DFT results

Compound & Symmetry & Case & Functional & Remark & Result & experimental value \\
\hline
FeNi$_2$Au & R$\bar{3}$m & - & r²SCAN & - & magnetic moment 1.1 μB per atom & - \\
NbGe2O6 & P-31m & - & MACE-MPA-0 (machine-learned potential) & - & volume 11 Å³ per atom & - \\
rock salt thallium chloride & Fm$\bar{3}$m & +1% biaxial strain in the (110) plane & HSE & - & volume 35 Å³ per atom & unstrained TlCl (Pm-3m): volume = 29.68 Å³/atom (diffraction) \\
Ga$_6$AlInAs$_7$Sb & Cm & -0.5% uniaxial strain along [001] & r²SCAN & - & hole mass (harmonic mean over directions) 0.141 m_e; energy relative to the unstrained cell 0.231 meV/atom; uniaxial stress, positive in tension -0.555 GPa & - \\
InGaZnO4 & R3m & -1.5% biaxial strain in the (11-20) plane & r²SCAN & doubtful & hole mass (harmonic mean over directions) 1.263 m_e & - \\
Pb3CdSe4 & I4/mmm & at 6 GPa & HSE & - & volume 25 Å³ per atom & - \\
In$_2$Zn$_2$O$_5$ & P$\bar{3}$m1 & - & AM05 & doubtful: it includes the strain energy of another functional's geometry & formation energy -1.4 eV per atom & - \\
Ge$_5$Se$_6$ & R$\bar{3}$m & - & MACE-MPA-0 (machine-learned potential) & doubtful: it includes the strain energy of another functional's geometry & formation energy -0.2 eV per atom & - \\
Ta2WVO8 & P3m1 & - & rev-vdW-DF2 & doubtful & volume 12 Å³ per atom & - \\
Ca$_2$IrO$_4$ & I4/mmm & - & r²SCAN & - & bulk modulus 165 GPa & - \\
chalcopyrite CuBSe$_2$ & I$\bar{4}$2d & -0.5% biaxial strain in the (100) plane & HSE & - & lattice constant c 9.530 Å; density 5.719 g/cm³; mean distance to the nearest neighbour 2.156 Å; shortest distance from B to its first shell of neighbours 2.073 Å; longest distance from B to its first shell of neighbours 2.076 Å; strain normal to the (100) plane 0.463 % & - \\
SnIrF6 & R-3 & - & r²SCAN & - & density 6.274 g/cm³; mean distance to the nearest neighbour 2.040 Å; lattice constant a 5.144 Å; lattice constant c 14.72 Å; mean distance from the Sn site to its 6 nearest neighbours 2.146 Å & - \\
MnGaNO & Pca2$_1$ & - & GGA-PBEsol & not the ground state & volume 12 Å³ per atom & - \\
C$_6$H$_{14}$N$_2$ & P2$_1$/c & - & r²SCAN+D3(BJ)-ATM & - & volume 8 Å³ per atom & volume = 8.56 Å³/atom (170 K, diffraction) \\
C$_{48}$H$_{20}$Cl$_4$ & P$\bar{1}$ & - & DD-RSH-CAM & - & calculated smallest direct gap 3.529 eV & - \\
CaCoAgSi$_2$ & I$\bar{4}$m2 & on the lattice of CaCoCuSi2 & GGA-PBEsol & - & transverse speed of sound in a polycrystal 3.227 km/s; elastic Debye temperature 435.4 K & - \\
monoclinic AgCNS & - & +3% uniaxial strain along [100] & r²SCAN & - & volume 18 Å³ per atom & unstrained AgCNS (C2/c): volume = 17.71 Å³/atom (diffraction) \\
Hf$_2$NiSi$_2$ & C2/m & -1.2% biaxial strain in the (001) plane & HSE & - & density of states within about 0.2 eV of the Fermi level 0.379 states/eV per atom; energy relative to the unstrained cell 4.340 meV/atom; mean in-plane stress, positive in tension -3.939 GPa & - \\
beta-tellurium dioxide & - & at 2 GPa & HSE06+D3 & - & calculated band gap 3.3 eV & TeO2 (Pbca) at ambient pressure: optical gap = 3.7 eV (optical absorption) \\
SiGe5N8 & Pm & +5.4% shear strain between [001] and [010] & G0W0+BSE & - & refractive index at 589 nm with excitons 2.125 & - \\
Hf$_4$ZrSSe$_9$ & P3m1 & - & r²SCAN+D3(BJ) & - & calculated band gap 0.7 eV & - \\
Ca$_2$Si$_3$O$_8$ & C2/m & - & r²SCAN & doubtful & hole mass (harmonic mean over directions) 2.391 m_e & - \\
InAl$_2$N$_2$As & P3m1 & on the lattice of InAl2N2P & HSE & - & calculated band gap 0.0 eV & - \\
BeAs$_2$ & C2/c & +0.8% biaxial strain in the (001) plane & TPSSh & - & calculated smallest direct gap 0.964 eV & - \\